{"compound": "TaIrRh2", "space_group": "P4/mmm", "method": "PET-OMAD-S (machine-learned potential)", "arithmetic mean of the Voigt and Reuss shear moduli [GPa]": 171.5, "Young's modulus E in the Hill approximation [GPa]": 427.5, "c11 [GPa]": 449.7, "c12 [GPa]": 200.6, "c13 [GPa]": 191.9, "c33 [GPa]": 459.5}
{"compound": "rhombohedral ordered Sc0.5In0.5N", "space_group": "R-3m, #166", "method": "DFT (LDA)", "lowest ω_opt(Γ) (< 0 if imaginary) [cm^-1]": 136.6}
{"compound": "zinc-blende SiC", "system": "-2.4% uniaxial strain parallel to [110]", "method": "DFT (PBE)", "atomic volume [Å³ per atom]": 10, "experiment": "unstrained SiC (F-43m): volume = 10.35 Å³/atom (diffraction)"}
{"compound": "TiWGe", "space_group": "R3m", "method": "DFT (PBE)", "density of electronic states g(E) within roughly 0.2 eV on either side of the Fermi level [states/eV per atom]": 1.006, "avg. Fermi velocity v_F [10⁵ m/s]": 2.973}